{"compound": "NaCl-type barium telluride", "system": "at 3 GPa", "method": "PBE+D3(BJ)", "V/N [Å³/atom]": 39.0, "expt.": "BaTe (Fm-3m) at ambient pressure: volume 42.62 Å³/atom (diffraction)"}